| Compound | Symmetry | Case | Functional | Volume [A^3/atom] | experimental value |
|---|---|---|---|---|---|
| ordered Hf0.5Zr0.5SiC2 | #156 | - | PET-OMAD-S (machine-learned potential) | 13.1 | - |
| lithium hexafluoromolybdate(IV) | #149 | (0001) plane strained biaxially by -0.5% | DFT (PBEsol) | 11.1 | unstrained Li2MoF6 (P42/mnm): volume = 11.21 Å³/atom (diffraction) |